DFT results

* Al4B4N4Sb3As [P-6m2]: PBE+D3(BJ) calculated density 3.952 g cm⁻³, ⟨dNN⟩ 1.949 Å, a 6.835 Å, cell length c 6.723 Å, average nearest-neighbor distance around As (CN = 3) 1.861 Å, average nearest-neighbor distance around Sb (CN = 3) 2.013 Å
* Zr2Ti3N5 [C2/m], (001) surface, 4.9 Å film: DFT (PBE) calculated band gap Eg 0.00 eV
* W2S3Se [Pmn21], sheet, 2 layers: r²SCAN+rVV10 calculated band gap Eg 1.33 eV
* (11-20)-oriented ordered Mg0.5Zn0.5O surface [P3m1], 4.9 Å film: DFT-LDA calculated band gap Eg 2.18 eV [measured: Mg0.5Zn0.5O (alloy): band gap 4.5 eV (film)]
* ordered In0.5Al0.5Sb [P3m1]: r2SCAN meta-GGA a 4.487 Å, cell length c 7.402 Å, calculated density 4.959 g cm⁻³, ⟨dNN⟩ 2.719 Å, smallest interatomic separation 2.681 Å
* Tl2NiSnTe4 [I-42m]: PET-OMat-S (machine-learned potential) (remark: doubtful: it relaxed to a cell whose proportions differ from the given one's by over 8%) mean atomic volume 32.5 A^3/atom
* Ni [Fm-3m], (001) surface, 5.2 Å film: DFT-LDA surface energy 2.94 J/m2 [measured: Ni (Fm-3m): mean surface energy 2.28 J/m² (solid-vapor surface)]
* GeSiCSn [R3m], As replacing Sn, 1 in 7: MACE-MPA-0 (machine-learned potential) ΔE_sub 0.96 eV
* Hf2S2SeTe [Pm], isolated sheet, 1 layer: DFT-LDA ionization potential 5.20 eV
* (11-20)-oriented AlIn2NP2 surface [P3m1], 5.8 Å film: PET-OMat-S (machine-learned potential) surface energy 0.72 J/m2
* β-lanthanum metal: r2SCAN meta-GGA mean atomic volume 36.7 A^3/atom [measured: volume 37.13 Å³/atom (diffraction)]
* niobium(IV) sulfide [P63/mmc], isolated sheet, 4 layers: LDA+SOC electronic density of states near the Fermi level (within about 0.2 eV) 0.844 states/eV per atom